[GGA-PBEsol] CoRuNi16 in C2/m, monoclinic, keeping the CoRuCu16 lattice: theoretical band gap = 0.00 eV
[DSH] alpha-N in Pa-3, cubic, Pa-3 symmetry before optimization: theoretical smallest direct gap = 15.09 eV [experimental value: N2 (Pa-3): optical gap = 8.5 eV (film, 6 K, VUV absorption)]
[GGA-PBEsol] HfRhGa in P-62m, hexagonal: energy of formation = -0.83 eV per atom
[GGA-PBEsol] Mn2GeSe4 in I-42m, tetragonal, -2.4% uniaxial strain parallel to [001]: mean transverse strain = 1.514 %